BaSrHfZrO6 [Pmmm] by GGA-PBEsol -> V/N 14.2 Å³/atom
GeSiCSn [R3m], (11-20) face, 7.5 Å thick film by GGA-PBEsol -> surface formation energy 1.19 J/m²
zinc-blende AlP [F-43m], (110) face, 5.8 Å thick film by HSE -> theoretical band gap 1.04 eV [experiment: bulk AlP (zincblende, F-43m): band gap 2.52 eV (300 K, indirect)]
Mg2SiO4 [Pbam], neutral vacant silicon site (VSi), 28-atom supercell, elemental reference states by GGA-PBEsol -> defect formation energy 13.68 eV
NaGeN [P6_3mc], (11-20) face, 6.2 Å thick film by GGA-PBE -> E_vac − E_VBM 3.23 eV
orthorhombic KCNS, phosphorus on the nitrogen site (PN), site fraction 1/8 by WC (remark: doubtful: it includes the strain energy of another functional's geometry) -> substitutional energy 1.85 eV
WMoSe3Te [Pmn2_1], two-dimensional structure, 2-layer by optB88-vdW (remark: doubtful) -> mh* (harmonic average over directions) 0.602 m0
InPN2O [Cm] by GGA-PBEsol -> E_f -0.62 eV/atom
alpha-CsCl [Pm-3m], (110) surface, 23.0 Å film by HSE06@PBE -> theoretical band gap 5.70 eV [experiment: bulk CsCl (Pm-3m): band gap 8.3 eV]
ZrN [P6_3/mmc], (10-10) face, 10.9 Å thick film by LDA -> density of states within about 0.2 eV of the Fermi energy 0.396 states/eV per atom
Nb2AsP [Imm2], (010) face, 5.1 Å thick film by LDA (remark: doubtful: it includes the strain energy of another functional's geometry) -> surface formation energy 2.91 J/m²
Ga2AlAs2Sb [P3m1], (11-20) face, 8.3 Å thick film by HSE06+D3(BJ) -> theoretical lowest direct band-gap energy E_dir 1.914 eV